Calculated properties

compound; space group; system; method; remark; result; experiment
trigonal AlGaInSb3 (11-20); P3m1; 6.6 Å film; PET-OMat-S (machine-learned potential); -; surface energy per unit area 0.4 J m⁻²; -
4H-lead(II) iodide; -; Cu substitutional on Pb, 1 in 8; PBE+D3(BJ); doubtful; "net spin magnetic moment per cell 1 μB; max. atomic spin moment ms 0.336 μB"; -
GeSiO4; I41md; (110) surface, 8.6 Å film; DFT (PBEsol); -; "average nearest-neighbor distance 1.776 Å; height difference between the highest and lowest nuclei in the film 8.401 Å; shortest interatomic distance 1.710 Å"; -
rhombohedral Zn2PBr; R3m; -; PBE+D3(BJ); -; "cell length a 3.983 Å; cell parameter along the c axis 20.31 Å; crystallographic density Dx 4.313 g/cm^3; average nearest-neighbor distance 2.361 Å; average spacing between adjacent layers 6.770 Å"; -
Ga2AlP3; P3m1; neutral P vacancy (site 4 of 6), 36-atom cell, from the pure elements; DFT (PBE); -; defect formation enthalpy ΔHf 3.3 eV; -
monoclinic SnZnHf4; C2/m; -; DFT (PBEsol); -; enthalpy of formation -0.3 eV atom⁻¹; -
hexagonal AlTi2N; P63/mmc; neutral O interstitial defect, 32-atom cell; r2SCAN meta-GGA; -; maximum change in position of a host atom 0.130 Å; -
tetragonal ZnMgO2; P4/mmm; -; HSE06@PBE; -; calculated minimum direct band gap 4.557 eV; ZnMgO2 (alloy, P63mc): band gap 4.5 eV (film)
Ga3AlN4; P3m1; -; HSE06@PBE; -; calculated band gap 3.4 eV; Al0.25Ga0.75N (alloy): optical gap 4.2 eV (film, nanostructure, 10 K, approximate absorption edge, waveguide layer in GaN quantum dot heterostructure, photoluminescence excitation)
rhombohedral Al3Ga2Sb5; R3m; neutral Sb on the Ga site (site 1 of 2), 30-atom cell; DFT (PBE); -; "average outward displacement of the defect's nearest neighbors 0.258 Å; maximum change in position of a host atom 0.315 Å"; -
orthorhombic SiGe (100); Iba2; 13.5 Å film, hydrogen-capped; r2SCAN meta-GGA; -; excess energy per unit surface area vs. the bulk and free H2 molecules 0.138 J m⁻²; -
trigonal AlBNP (11-20); P3m1; 6.3 Å film; HSE06@PBE; -; calculated minimum direct band gap 2.717 eV; -